DFT results

revPBE predicts that ZrTe (P-6m2) has a mean Fermi velocity of 2.747 10⁵ m/s.
PBEsol predicts that half-Heusler NbCoSb (F-43m) has a theoretical band gap of 0.00 eV.
PBE+D3(BJ) gives Sn2S2SeTe (P3m1) ((0001) plane strained biaxially by +1.5%) a strain normal to the (0001) plane of -1.300 %.
Measurements on SiC (moissanite, P63mc) at ambient pressure find a size of the birefringence of 0.043 (synthetic). Measurements on SiC (zincblende, F-43m) at ambient pressure find an electronic permittivity of 6.48. Measurements on SiC (β (zincblende), F-43m) at ambient pressure find a refractive index of 2.63 (at 671 nm, lithium light). PBEsol+D3(BJ) predicts that 3C-SiC (F-43m) (at 6 GPa) has a mean electronic relative permittivity of 6.937, a long-wavelength refractive index (mean over directions) of 2.634 and a birefringence (extraordinary less ordinary index) of 0.000.
B3PW91 predicts that SnSSe (P63mc) ((0001) plane strained biaxially by +0.8%) has a theoretical smallest direct gap of 2.011 eV.
r2SCAN predicts that ordered Cd0.25Zn0.75S (P3m1) ([1-100] axis strained uniaxially by -2.4%) has a hole mass (harmonic mean over directions) of 0.554 m_e, an energy relative to the unstrained cell of 2.995 meV/atom and a uniaxial stress, positive in tension of -1.883 GPa.
PBEsol gives Sr4MoFe3O12 (P4/mmm) (+3% uniaxial strain along [100], other dimensions held) a net magnetic moment of 0.53 μB/atom.
PBE gives Ag6BiSbSe6 (R3) ([11-20]–[1-100] shear strain: +1.5%) a hole mass (harmonic mean over directions) of 0.476 m_e, an energy relative to the unstrained cell of 0.214 meV/atom and a shear stress of 0.179 GPa.
PET-OMat-S (machine-learned potential) gives In6AlAs4Sb3 (R3m) an elastic constant C44 of 19.69 GPa, a Poisson's ratio (Hill average) of 0.283, a Vickers hardness (empirical estimate) of 3.316 GPa, a longitudinal speed of sound in a polycrystal of 3.744 km/s, a transverse speed of sound in a polycrystal of 2.060 km/s and an elastic Debye temperature of 216.1 K.
LDA gives CsBr2F (P4/mmm) a lowest optical phonon at the zone centre (negative if imaginary) of 50.13 cm⁻¹, a mean electronic relative permittivity of 3.833 and a long-wavelength refractive index (mean over directions) of 1.958.
PBE predicts that Sn3Ge4C (P3m1) ((10-10) plane strained biaxially by -0.75%) has a volume of 24.6 Å³/atom.
Experimentally, Rb2KVF6 (Fm-3m) has a = 8.855 Å and a density of 3.59 g/cm³ (elpasolite, powder). PBEsol gives cubic elpasolite Rb2KVF6 a lattice constant a of 8.847 Å, a density of 3.597 g/cm³ and a mean distance to the nearest neighbour of 2.235 Å.